{"compound": "GeSi3", "space_group": "R3m", "method": "GW (G0W0@PBE)", "calculated band gap [eV]": 1.02}
{"compound": "molybdenum disulphide", "space_group": "P21/m", "method": "r2SCAN+D3(BJ)", "volume [Å³/atom]": 18.1, "experimental value": "MoS2 (R3m): volume 17.61 Å³/atom (diffraction)"}
{"compound": "MgSnSe2", "space_group": "P4mm", "method": "HSE06@PBE", "calculated smallest direct gap [eV]": 1.250}
{"compound": "Zr2MgN3Br", "space_group": "P4/mmm", "system": "at the lattice parameters of MgZr2N3I", "method": "DFT (PBEsol)", "mean distance to the nearest neighbour [Å]": 2.317, "mean distance from the Br site to its 6 nearest neighbours [Å]": 3.154}